Crystal	Space group	System	Method	Result	measured
Ti2InN	P63/mmc	-	PBEsol	room-temperature resistivity 32.3 μΩ-cm	-
Ba2N	R-3m, #166	-	PBEsol	basal-plane ρλ 22.18 10⁻¹⁶ Ω m²; ρλ along the c-axis 82.74 10⁻¹⁶ Ω m²	-
AlBNAs	R3m	-3% biaxial strain in the (0001) plane	PET-OMat-S (machine-learned potential)	elastic strain energy 27.32 meV/atom; mean in-plane normal stress in the tension-positive convention -12.06 GPa	-
wurtzite CdSe	P63mc	-1% biaxial strain in the (0001) plane	PBEsol	lowest zone-centre optic mode frequency (negative when imaginary) 31.78 1/cm; κl,avg (300 K) 6.836 W/(m K); in-plane (⊥ c) lattice thermal conductivity at 300 K 6.334 W/(m K); phonon thermal conductivity along the c-axis at 300 K 7.838 W/(m K); directionally averaged lattice thermal conductivity at 300 K without isotope scattering 7.021 W/(m K)	CdSe (hexagonal, P63mc): thermal conductivity = 6.9 W/(m K) (single crystal, along c, undoped); unstrained CdSe (P63mc): thermal conductivity = 9 W/(m K) (295 K); unstrained CdSe (hexagonal, point group 6mm, P63mc): thermal conductivity = 6.2 W/(m K) (single crystal, in the basal plane, 293 K)
K4ZnAs2	R-3m	+1% biaxial strain in the (0001) plane	PBEsol	elastic strain energy 0.705 meV/atom; mean in-plane normal stress in the tension-positive convention 0.356 GPa	-
NaInSe2	R-3m, #166	under biaxial strain of -2.4% in the (0001) plane	PBEsol on HSE06 bands+SOC	electron mobility (directional average, 300 K) 91.95 cm²/(V s); mean μe in the strained plane at 300 K 99.17 cm²/(V s); electron mobility μe normal to the strain plane at 300 K 77.52 cm²/(V s); directionally averaged hole mobility at 300 K 15.91 cm²/(V s); hole mobility at 300 K averaged over directions in the strained plane 22.22 cm²/(V s); μh,⊥ (⊥ to strained plane, T = 300 K) 3.272 cm²/(V s)	-
c-BN	-	under biaxial strain of -2% in the (001) plane	PBEsol	harmonic average of the effective mass of holes over crystal directions 0.514 mₑ; polycrystalline shear modulus in the Voigt-Reuss-Hill approximation 410.5 GPa; E_VRH 935.1 GPa; elastic strain energy 13.69 meV/atom; mean in-plane normal stress in the tension-positive convention -19.18 GPa	unstrained BN (cubic, F-43m): shear modulus = 405 GPa (polycrystal, 298 K, binderless sintered, grain size 2-12 um), Young's modulus = 900 GPa (polycrystal, sintered)
HfNbN	P3m1, #156	-	r²SCAN	incompressibility 225 GPa	-